| compound | space group | case | functional | remark | result | measured |
|---|---|---|---|---|---|---|
| monoclinic hafnium oxide | P2<sub>1</sub>/c, No. 14 | - | r2SCANh | - | formation energy from the elements -3.83 eV atom⁻¹ | formation enthalpy -1144.7 kJ/mol, or -3.9547 eV/atom (monoclinic, 298 K) |
| orthorhombic Ca<sub>2</sub>CuO<sub>3</sub> (dicalcium cuprate) | Immm, No. 71 | - | DFT-PBE | - | average volume per atom 12.8 Å³/atom | volume 12.56 Å³/atom (diffraction) |
| K3Cu3Th2S7 | Cmcm | on the r2SCAN structure | B3LYP | - | computed bandgap 2.79 eV | optical gap 2.49 eV (at an unstated temperature, by optical spectroscopy) |
| monoclinic In<sub>3</sub>AgK<sub>2</sub>Se<sub>6</sub> | C2/c, No. 15 | - | r2SCANh | - | average volume per atom 30.6 Å³/atom | volume 29.69 Å³/atom (293 K, diffraction) |
| rhombohedral bismuth selenide | - | - | LAK | - | formation energy from the elements -0.34 eV atom⁻¹ | formation enthalpy -145.5 kJ/mol (298.15 K) |
| LaRh | Cmcm | - | B3LYP | - | a-axis lattice constant 4.034 Å; b lattice parameter 11.504 Å; unit-cell edge length c 4.295 Å | - |
| Nb2SnC MAX phase | P63/mmc | - | r2SCAN0 | - | elastic stiffness constant C<sub>33</sub> 308 GPa; elastic stiffness constant C<sub>44</sub> 132 GPa; elastic stiffness constant C<sub>66</sub> 92.5 GPa | - |
| B19 PtMo | - | - | optB86b-vdW | - | formation energy from the elements -0.34 eV atom⁻¹ | - |
| Th3P4-type Nd<sub>3</sub>Te<sub>4</sub> | - | - | vdW-DF2 | - | average volume per atom 34.6 Å³/atom | volume 29.95 Å³/atom (diffraction) |
| L12 Pd<sub>3</sub>Fe | - | - | DFT-PBE | - | average volume per atom 14.7 Å³/atom | - |
| IrSb3 | Im-3 | - | RPBE | - | a-axis lattice constant 9.452 Å | a = 9.251 Å (skutterudite) |
| PrScO3 | Pnma | on the r2SCAN structure | G0W0 from PBE | 4f levels left out | computed bandgap 6.65 eV | band gap 4.74 eV |